Ga8InRu3Y3 (Pm-3m) | r2SCAN meta-GGA | absorption cross section per unit volume of a small sphere in water from 400 to 700 nm: 14 μm²/μm³ | absorption cross section per unit volume of a small sphere in water from 700 to 1350 nm: 4.5 μm²/μm³
NaAgInCl6 (P312) | r2SCAN+rVV10 | plasma frequency: 0.91 eV | root-mean-square Fermi velocity: 1.07 ×10⁵ m/s | bulk resistivity × electron mean free path: 66.9 ×10⁻¹⁶ Ω m² | lowest plasma frequency ωp: 0.83 eV | largest intraband plasma frequency: 1.06 eV | resistivity × MFP along the best axis: 49.0 ×10⁻¹⁶ Ω m²
MnCu3Te4 (P-43m) | r2SCAN+rVV10 | N(EF) including spin-orbit coupling: 0.50 per eV per atom
V2SnBaO8 (P-3) | r2SCAN + SOC | band gap Eg including spin-orbit coupling (r2SCAN): 3.78 eV
In6PtPd5 (Cmmm) | r2SCAN meta-GGA | bare Drude plasma energy: 7.17 eV | smallest eigenvalue of the unscreened plasma frequency tensor: 6.96 eV | lowest plasmon energy: 11.54 eV | localised surface plasmon Q factor (−ε1/ε2) for 633 nm light: 0.49 | solar-weighted absorptance of an optically thick sample: 30 % | VLT (10 nm film): 44 %
Cs3Sc2PuS6 (C2/m) | r2SCAN+rVV10 | V/N: 27 Å³ per atom
RhCuAgZn (F-43m) | r2SCAN meta-GGA | R(450 nm): 51 % | R(550 nm): 50 % | R(633 nm): 57 % | R(650 nm): 58 %
PrCo2Ge2 (I4/mmm) | r2SCAN meta-GGA | mean atoms-in-molecules (AIM) basin volume for Pr: 19.6 Å3 | mean atoms-in-molecules (AIM) basin volume for Co: 13.9 Å3 | mean atoms-in-molecules (AIM) basin volume for Ge: 18.5 Å3
UNiNaS3 (Cmcm) | r2SCAN meta-GGA | number of electrons in occupied 3d states per Ni atom: 8.7 | Ni 3d-band center vs. EF (occupied states): -1.79 eV | number of electrons in occupied 6d states per U atom: 2.6 | number of electrons in occupied 5f states per U atom: 2.9 | U 5f-band center vs. EF (occupied states): -0.98 eV | number of electrons in occupied 3p states per S atom: 4.6
Ni9RuGa2 (P4/mmm) | r2SCAN meta-GGA | nearest-neighbour Ni–Ga distance: 2.49 Å | NN Ni–Ni separation: 2.50 Å | nearest-neighbour Ni–Ru distance: 2.52 Å
VNd7O4Se8 (Pbam) | r2SCAN meta-GGA | mean atoms-in-molecules (AIM) basin volume for Nd: 18.7 Å3 | mean atoms-in-molecules (AIM) basin volume for V: 10.0 Å3 | mean atoms-in-molecules (AIM) basin volume for O: 13.0 Å3 | mean atoms-in-molecules (AIM) basin volume for Se: 33.1 Å3
RbGe2Br5 (Cmcm) | r2SCAN+rVV10 | electron DOS effective mass: 1.3 m_e | effective density of states in the conduction band at room temperature: 3.5e+19 cm⁻³ | energy offset of the second conduction band from the first: 0.03 eV | effective mass of a hole (m*h): 0.54 m_e | hole density-of-states effective mass: 1.6 m_e | NV (300 K): 5e+19 cm⁻³
Mg2CsP3O10 (Pbcn) | r2SCAN + SOC | band gap Eg including spin-orbit coupling (r2SCAN): 5.76 eV
CrMn2K2O6 (C2) | r2SCAN+U | energy above the convex hull: 22 meV/atom | ρ: 3.95 g/cm^3
Sn3Nb2Ta4C3 (C2/c) | r2SCAN meta-GGA | nearest-neighbour Ta–C distance: 2.18 Å | nearest-neighbour Nb–C distance: 2.22 Å | nearest-neighbour Nb–Sn distance: 2.95 Å
CaY3Si8 (P-4m2) | r2SCAN meta-GGA | Ca 3d partial density of states at the Fermi level per eV per Ca atom: 0.26 | Y 4d partial density of states at the Fermi level per eV per Y atom: 0.46 | Si 3p partial density of states at the Fermi level per eV per Si atom: 0.19
Au5PtLi2 (I4/mmm) | r2SCAN meta-GGA | R(450 nm): 53 % | R(550 nm): 63 % | R(633 nm): 67 % | R(650 nm): 68 %
CrK2Cl6 (Fm-3m) | r2SCAN+U+rVV10 | E_form: -1.6 eV/atom
Sc4C2PS (P-6m2) | r2SCAN meta-GGA | ε2^inter(3 eV): 7.1 | ε2^inter(5 eV): 8.0
BaScAs2O8 (C2/m) | r2SCAN meta-GGA | V/N: 16 Å³ per atom
Sb2Se3 (C2/m) | r2SCAN+rVV10 | bulk modulus B0: 28 GPa [expt.: Sb2Se3 (Pnma): bulk modulus = 30 GPa (powder, pressure-volume equation of state)]
Na2Ni(CO3)(PO4) (P1) | r2SCAN+U | μ0M: 0.082 T | spin polarization ratio at the Fermi level: 100 %
ZrCs2I4Br2 (C2/m) | HSE06 hybrid DFT | theoretical band gap: 2.9 eV
La12Ir6In (Im-3) | r2SCAN meta-GGA | Re(ε) at 633 nm: -3.8 | imaginary part of the relative permittivity at 633 nm: 18
Eu2(CO3)2(C2O4)·2H2O (Amm2) | r2SCAN meta-GGA | E_form: -1.8 eV/atom
Zn2Ag7Mg3 (I4/mmm) | r2SCAN meta-GGA | electronic DOS at the Fermi energy: 0.28 per eV per atom
Zn2Rh (Cmcm) | r2SCAN meta-GGA | elastic stiffness C44: 55.7 GPa | elastic stiffness C55: 100 GPa | elastic stiffness C66: 75.3 GPa
YPtGeSi (Cmcm) | r2SCAN meta-GGA | mean atoms-in-molecules (AIM) basin volume for Y: 15.8 Å3 | mean atoms-in-molecules (AIM) basin volume for Pt: 25.4 Å3 | mean atoms-in-molecules (AIM) basin volume for Ge: 22.9 Å3 | mean atoms-in-molecules (AIM) basin volume for Si: 11.1 Å3
Sr2SeBr2F (Ibam) | r2SCAN+rVV10 | strontium electric field gradient (Vzz): 2.26 ×10²¹ V/m² | EFG asymmetry parameter η at the Sr site: 0.16 | Sr quadrupolar coupling constant CQ (absolute value): 16.7 MHz | highest pure quadrupole resonance frequency of strontium: 2.77 MHz | selenium electric field gradient (Vzz): 54.6 ×10²¹ V/m² | EFG asymmetry parameter η at the Se site: 0.10
Rh2AgSn2 (P4/mbm), 119Sn Mössbauer spectrum | r2SCAN meta-GGA | tin isomer shift referenced to SnO2 or CaSnO3: 1.48 mm/s | nuclear quadrupole splitting of Sn: 1.20 mm/s | tin electric field gradient (Vzz): -14.2 ×10²¹ V/m² | EFG asymmetry parameter η at the Sn site: 0.34
Ga6Sm (P4/nbm) | r2SCAN meta-GGA | electronic DOS at the Fermi energy: 0.12 per eV per atom
PdPt2Ga2 (C2/m) | r2SCAN meta-GGA | V/N: 16 Å³ per atom